Simulation summary

[EAM (force field)] Co2AgAl in Fm-3m: volume per atom = 14 Å3/atom
[SevenNet-l3i5 (machine-learned potential)] ThPd2Si2 in I4/mmm, +0.8% biaxial strain in the (001) plane: volume per atom = 18 Å3/atom
[PBEsol] GaIn3PSb2As in Pm: volume per atom = 29 Å3/atom
[vdW-DF] Ag2In in Amm2: volume per atom = 22 Å3/atom
[GFN1-xTB (tight binding)] In3Al2P5 in R3m, +0.8% uniaxial strain along [0001]: volume per atom = 25 Å3/atom
[PBE] CdHgZnS3 in Cm: volume per atom = 24 Å3/atom
[rigid-ion Morse (force field)] Ba2TiSnO6 in P4/mmm, -2.4% biaxial strain in the (100) plane: volume per atom = 13 Å3/atom
[PBE+D3(BJ)] MgTe in Fm-3m, started as P3121: volume per atom = 25 Å3/atom [measured: MgTe (P63mc): volume 32.42 Å³/atom (diffraction)]
[PBE] Ta2W3C2N3 in P3m1, -0.5% biaxial strain in the (0001) plane: volume per atom = 10 Å3/atom
[PBEsol] cadmium tin diphosphide in R3m, -1.5% uniaxial strain along [0001]: volume per atom = 25 Å3/atom
[PET-MAD-S 1.6 (machine-learned potential)] RbLiF2 in C2/c, +2% uniaxial strain along [100]: volume per atom = 16 Å3/atom [measured: unstrained RbLiF2 (C2/c): volume 15.92 Å³/atom (diffraction)]
[MACE-MPA-0 (machine-learned potential)] SrLa2HfO6 in P21/c: volume per atom = 16 Å3/atom
[MACE-MPA-0 (machine-learned potential)] wurtzite lithium chloride: volume per atom = 22 Å3/atom [measured: LiCl (Fm-3m): volume 17.00 Å³/atom (diffraction)]
[PBEsol] Pd3PtGe2Si2 in Pm: volume per atom = 15 Å3/atom
[SevenNet-l3i5 (machine-learned potential)] HfZr3Se8 in Cmmm (remark: doubtful: it relaxed to a cell whose proportions differ from the given one's by over 8%): volume per atom = 24 Å3/atom
[PBE] Ti3Mo3Al2C4 in P3m1: volume per atom = 12 Å3/atom